InGa3S4 (P3m1) (+1.5% uniaxial strain along [1-100]) was studied in LDA, where its computed energy band gap equals 1.09 eV.

Within HSE06@PBE, orthorhombic NbTaY2O8 (No. 71) is found to have a computed energy band gap of 4.34 eV.

Within PBEsol, trigonal TiRuHfN3 (No. 156) (same cell size and shape as HfZrTiN3) is found to have a computed energy band gap of 0.00 eV.

Within HSE06@PBE, K3LaI6 (Fm-3m) is found to have a computed energy band gap of 4.03 eV.

hexagonal ordered MoSe0.5Te1.5 (No. 187) was studied in HSE06@PBE, where its computed energy band gap equals 0.74 eV.

Within mBJ, monoclinic ordered Sn0.5Ge0.3Si0.2 (No. 8) (+1% equibiaxial strain in (001), other strain components zero) is found to have a computed energy band gap of 0.00 eV.

BaSrRu2O6 (Imm2) was studied in r2SCAN, where its computed energy band gap equals 0.00 eV.

Within HSE03, a nanosheet of CoPS4 is found to have a computed energy band gap of 1.95 eV.

RuPdSi4 (P4/mmm) was studied in AM05, where its computed energy band gap equals 0.00 eV.

TiSi2N4 (Pm) (at 10 GPa) was studied in GFN1-xTB (tight binding) (remark: doubtful: it relaxed to a cell whose proportions differ from the given one's by over 8%), where its computed energy band gap equals 0.38 eV.

Measurements on unstrained TiBaO3 (tetragonal, P4mm) find a band gap of 3.3 eV. tetragonal TiBaO3 (No. 99) ((100)-plane biaxial strain: +3%) was studied in PBEsol, where its computed energy band gap equals 1.81 eV.

Experiment gives MgGeN2 (Pna21) a band gap of 4.28 eV (film, optical transmittance). MgGeN2 (P3m1) was studied in HSE06, where its computed energy band gap equals 1.45 eV.

Within TASK, WSTe (R3m) (at 4 GPa) is found to have a computed energy band gap of 0.56 eV.

When Al0.5Ga1.5O3 (alloy, monoclinic beta, C2/m) is measured, the band gap is 5.15 eV (film, XPS energy loss onset). AlGa3O6 (Cm) was studied in HSE06@PBE, where its computed energy band gap equals 4.56 eV.

In experiments on unstrained AlPO4 (phase not stated), the optical gap is 8.1 eV. tetragonal AlPO4 (No. 82) ((001)-plane biaxial strain: -0.75%) was studied in HSE06@PBE, where its computed energy band gap equals 7.71 eV.

CuPt-ordered Ga0.5Al0.5As was studied in GLLB-SC, where its computed energy band gap equals 1.55 eV.

rhombohedral Mo2Zr3N5 (No. 166) ((0001)-plane biaxial strain: -1.5%) was studied in SCAN, where its computed energy band gap equals 0.00 eV.

tetragonal Cu2Na2SeTe (No. 99) was studied in WC, where its computed energy band gap equals 0.18 eV.

Within PBE+D3(BJ), trigonal Ga2CdSiO6 (No. 164) is found to have a computed energy band gap of 0.39 eV.

trigonal Sn6Cu2Pd3Co (No. 164) (same cell size and shape as CoAu3Cu2Sn6) was studied in PBE, where its computed energy band gap equals 0.00 eV.

Within LAK, Cr3O (P-31c) is found to have a computed energy band gap of 0.00 eV.

Within PBEsol, Pt2IrAg (C2/m) (on the lattice of Ru2IrAg) is found to have a computed energy band gap of 0.00 eV.

In experiments on unstrained RhLaGe3 (I4mm), the band gap is 0 eV (a metal, no gap). tetragonal RhLaGe3 (No. 107) ((110)-plane biaxial strain: -1.2%) was studied in AM05, where its computed energy band gap equals 0.00 eV.

Experimentally, LuKS2 (R-3m) has an optical gap of 4.03 eV (at room temperature, by photoluminescence excitation, on Eu-doped single-crystalline platelets). Within HSE06@PBE, rhombohedral LuKS2 (No. 166) is found to have a computed energy band gap of 3.42 eV.

Within LDA, tetragonal NbZrSr2O6 (No. 87) (+2.4% equibiaxial strain in (100), other strain components zero) is found to have a computed energy band gap of 0.00 eV.

Within LDA+SOC, tetragonal ZrSiTe (No. 129) is found to have a computed energy band gap of 0.00 eV.

Within GW (G0W0 from PBEsol), tetragonal ordered Ca0.5Sr0.5O2 (No. 97) (+3% [001] uniaxial strain) is found to have a computed energy band gap of 4.80 eV.

Within HSE06@PBE, trigonal AlGa2In3P6 (No. 156) is found to have a computed energy band gap of 1.56 eV.

In experiments on unstrained RbI (rocksalt, Fm-3m), the band gap is 6.1 eV. RbI (Fm-3m) (on the lattice of RbBr) was studied in HSE06, where its computed energy band gap equals 5.10 eV.

Within PBE, B2 ScMg (orthorhombic Pmma input geometry) is found to have a computed energy band gap of 0.00 eV.

Within rev-vdW-DF2, monoclinic GaAlCs2S4 (No. 5) is found to have a computed energy band gap of 3.02 eV.

cubic Al2PtTi (No. 225) (+1% [110] uniaxial strain) was studied in AM05, where its computed energy band gap equals 0.00 eV.